Simulation summary

Q: What does PET-MAD-S 1.6 (machine-learned potential) give for HfScB2 [Pmc21]?
A: The mean atomic volume is 13 Å3/atom.

Q: What does MACE-MPA-0 (machine-learned potential) give for HfPtSe2Te2 [P2/m] (at 1.5 GPa)?
A: The mean atomic volume is 26 Å3/atom.

Task: estimate the DFT (LDA) result for ordered Hg0.5Zn0.5Te [#156].
Answer: mean atomic volume 31 Å3/atom

In the lab, Bi1 Cs1 F6 (R-3) shows a volume of 18.78 Å³/atom (diffraction).
Q: What does DFT-PBE give for Bi1 Cs1 F6 [#148] (remark: doubtful)?
A: The mean atomic volume is 21 Å3/atom.